[AMSET without the carriers' screening of phonons (r²SCAN's bands fitted to HSE06's, with spin-orbit coupling)] Zn2SnGeP4 in I-4: relative contribution of polar optical phonons to hole scattering in the pure crystal at 600 K = 84 %, ratio of the maximum p-type power factor along the best axis to the worst-axis power factor at the same carrier concentration (AMSET, 600 K) = 1.0, doping-optimised p-type AMSET power factor along the most favourable axis at 600 K = 57.4 μW/(cm K²), AMSET electrical conductivity at 600 K for a hole concentration of 10¹⁹ cm⁻³ = 94 S/cm, hole drift mobility μ computed using AMSET at a carrier density of 10¹⁹ cm⁻³ and 600 K = 59 cm2/V·s
[r2SCAN] AgHg2GaSe4 (silver mercury gallium selenide) in I-42m: enthalpy of formation = -0.40 eV per atom
[Boltzmann equation in r²SCAN] BaHgS2 (barium mercury sulfide) in Pmc2_1, temperature: 50: κl,avg (50 K, phonon BTE, r2SCAN) = 8.00 W/(m·K), lowest principal lattice thermal conductivity at 50 K from the phonon Boltzmann equation with r2SCAN force constants = 5.59 W/(m·K), ratio of maximum to minimum directional lattice thermal conductivity at 50 K from the Boltzmann transport equation with the r2SCAN functional = 1.99, r2SCAN Boltzmann-equation mean phonon linewidth relative to frequency at 50 K = 0.27 %, off-diagonal share of the lattice thermal conductivity at 50 K from r2SCAN Boltzmann transport = 0.27 %
[r2SCAN] Ba2LaO3 (barium lanthanum oxide) in Immm: phonon-limited electrical resistivity at 300 K in the lowest-resistivity direction = 29.83 μΩ cm
[vdW-DF-cx] SbPO4 (antimony phosphate) in P2_1/c: net spin moment = 0.00 Bohr magnetons per atom
[r2SCAN] MgSnP2 in I-42d: enthalpy of formation = -0.41 eV per atom
[Boltzmann equation in r²SCAN+rVV10, with Cd's mass set to 200.6] Mg2CdTe3 (magnesium cadmium telluride) in Cc, temperature: 300, grain: 20, mass of: Cd, mass: 200.6: relative weight of four-phonon processes in the scattering of heat-conducting phonons at 300 K after changing the mass of one atomic species (r2SCAN Boltzmann transport) = 15.6 %, mean free path above which phonons carry half of the heat at 300 K (Boltzmann transport equation, r²SCAN, altered mass for one element) = 174.0 nm, κL along a at 300 K (BTE, r2SCAN, one element's mass modified) = 3.17 W/(m·K), b-axis lattice thermal conductivity at 300 K (BTE, r2SCAN) with the atomic mass of one element changed = 2.80 W/(m·K), c-axis lattice thermal conductivity at 300 K from the Boltzmann transport equation in r2SCAN with the atomic mass of one element altered = 3.34 W/(m·K), mean phonon thermal conductivity κph for 20 nm grains at 300 K from the Boltzmann transport equation with r2SCAN force constants and an altered mass for one atomic species = 0.82 W/(m·K)
[r²SCANh] Co3O2(BO3) in Pbam: mean atomic volume = 9.1 Å³/atom; vs observed: volume 9.47 Å³/atom (diffraction)
[PBEsol] HfTi3N4 (hafnium titanium nitride) in Cmmm, (201) facet: surface formation energy = 1.51 J m⁻²
[an independent-particle absorption spectrum (r²SCAN+U, shifted to HSE06's gap)] CuFeO3 (copper iron oxide) in R-3, gap: HSE06, wavelength: 589, thickness: 500: theoretical energy of the absorption threshold above the fundamental gap = 0.09 eV, index of refraction at 589 nm = 4.08, birefringence at 589 nm = 0.307
[r2SCAN] AgAuS2 (silver gold sulfide) in C2/m: mean atomic volume = 21.1 Å³/atom
[Eliashberg theory (on r²SCAN's linear response, with PBEsol's spin-orbit correction)] Sc3SnN2 (scandium tin nitride) in P6_3/mmc: Sommerfeld coefficient γ (r2SCAN, SOC-corrected where applicable) = 3.55 mJ/(mol K²), anisotropic Eliashberg Tc (r2SCAN, with any spin-orbit correction) = 0.0 K, electron-phonon mass enhancement parameter λ = 0.17, superconducting critical temperature Tc from the isotropic Eliashberg equations = 0.0 K, electron–phonon coupling constant times mean square phonon energy (r2SCAN, including any spin–orbit correction) = 245 meV², logarithmic average phonon frequency ω_log in r2SCAN, including any spin-orbit correction = 27.9 meV
[Boltzmann equation in PET-MAD, on a structure that the potential relaxed and DFT didn't] Zn3BeSe4 (zinc beryllium selenide) in I-42m, temperature: 300: off-diagonal share of the lattice thermal conductivity at 300 K in an MLIP-based BTE calculation = 0.60 %, 4ph share of the total scattering rate of heat-carrying phonons at 300 K (phonon BTE with an ML potential) = 12.3 %, κ-weighted median phonon MFP (MLIP, BTE, 300 K) = 172.3 nm, a-axis lattice thermal conductivity at 300 K (BTE, machine-learned potential) = 17.06 W/(m·K), b-axis lattice thermal conductivity at 300 K (machine-learned interatomic potential, phonon BTE) = 17.06 W/(m·K), phonon thermal conductivity along the c axis at 300 K from the BTE with an ML potential = 15.51 W/(m·K)
[r2SCAN] Ti4GaN2 (titanium gallium nitride) in P6_3/mmc: mean atomic volume = 12.7 Å³/atom
[r2SCAN] La4Te3S in R-3m: width of the hyperbolic energy window = 0.00 eV, C* value in CIELAB colour space = 13, lightness index L* = 51, CIELAB a* = 6, CIELAB yellow-blue coordinate b* = 11, smallest eigenvalue of the plasma frequency tensor = 2.35 eV
[r2SCAN] TaMo3 intermetallic in Pm-3n, (210) facet: surface formation energy = 2.95 J m⁻²
[r2SCAN] Te2O5 in P21: mass density = 5.58 g/cm^3, energy relative to competing phases = -7 meV atom⁻¹, cohesive energy of the solid = 3.68 eV per atom; vs observed: density 5.69 g/cm³
[r2SCAN] Dy6NpO12 (dysprosium neptunium oxide) in R-3: mass density = 8.80 g/cm^3, energy relative to competing phases = -69 meV atom⁻¹
[r²SCAN with independent particles and HSE06's gap, at 589 nm] SrCaCd2O4 (strontium calcium cadmium oxide) in R-3m: birefringence Δn at 589 nm for a photon energy below the direct gap = 0.035, index of refraction at λ = 589 nm (if hν is below the direct bandgap) = 2.06
[HSE06 with independent particles] zinc-blende ZnS in F-43m, wavelength: 193: absorption coefficient α at λ = 193 nm from the HSE06 band structure = 58.97 per μm, electronic dielectric constant ε∞ (HSE06, IPA) = 4.96, Abbe number νd calculated with HSE06 bands = 20.7; vs observed: electronic permittivity 5.14 (zincblende)
[Boltzmann equation in r²SCAN] chalcopyrite copper gallium telluride: off-diagonal share of the lattice thermal conductivity at 300 K from r2SCAN Boltzmann transport = 1.25 %, ratio of maximum to minimum directional lattice thermal conductivity at 300 K from the Boltzmann transport equation with the r2SCAN functional = 1.00, lowest principal lattice thermal conductivity at 300 K from the phonon Boltzmann equation with r2SCAN force constants = 11.86 W/(m·K), mean phonon Γ/ω (r2SCAN, 300 K) = 1.0 %, isotropic average of the lattice thermal conductivity at 300 K at the r2SCAN level = 11.86 W/(m·K); vs observed: thermal conductivity 0.064 W/(cm K) (chalcopyrite)
[Boltzmann equation in the hybrid HSE06] CoTi2O5 in Cmcm: coherence (tunnelling) conductivity normalised to total κL at 300 K (HSE06 + BTE) = 8.66 %, mean frequency-normalised phonon linewidth at 300 K from HSE06 Boltzmann transport = 3.33 %
[r²SCAN+rVV10] TlHfTe2 (thallium hafnium telluride) in P-3m1: enthalpy of formation = -0.73 eV per atom
[r²SCAN+rVV10] GeSb2S4 in R3m: mean atomic volume = 23.3 Å³/atom